PET-MAD-S 1.6 (machine-learned potential) predicts that Al3 As4 Ga1 [No. 38] ((100)-plane biaxial strain: -2.4%) has a V/N of 22 A^3/atom. r2SCAN gives Si4 Ta1 Ti1 [No. 22] ((010)-plane biaxial strain: +1%) a V/N of 14 A^3/atom. PBE predicts that Co1 Ge1 Pt1 Si1 [No. 6] has a V/N of 14 A^3/atom. When MoN (P63mc) is measured, the volume is 10.01 Å³/atom (diffraction). SevenNet-l3i5 (machine-learned potential) predicts that NiAs-type MoN [No. 194] has a V/N of 10 A^3/atom. LDA gives GaAl3Sb4 [P-4m2] (at 8 GPa) a V/N of 26 A^3/atom. PET-OMat-S (machine-learned potential) predicts that Ba2 Nb1 O6 Ti1 [No. 123] has a V/N of 14 A^3/atom. PET-OMAD-S (machine-learned potential) gives Sc7InN8 [C2/m] (+2.25% uniaxial strain along [010]) a V/N of 11 A^3/atom. In the lab, NbN (Fm-3m) at ambient pressure shows a volume of 10.57 Å³/atom (diffraction). PET-OMAD-S (machine-learned potential) gives rock-salt NbN (under 4 GPa pressure) a V/N of 10 A^3/atom. PBE gives Al1 In2 N3 [No. 119] a V/N of 14 A^3/atom. PBE predicts that Al2 Mo1 [No. 139] has a V/N of 15 A^3/atom. LDA predicts that RuCu [Pm-3m] has a V/N of 12 A^3/atom. Experimentally, S1 Zn1 (P63mc) has a volume of 19.78 Å³/atom (16-layer polytype, diffraction). PBEsol gives S1 Zn1 [No. 186] (input structure: variant 1 in space group P63mc) a V/N of 19 A^3/atom.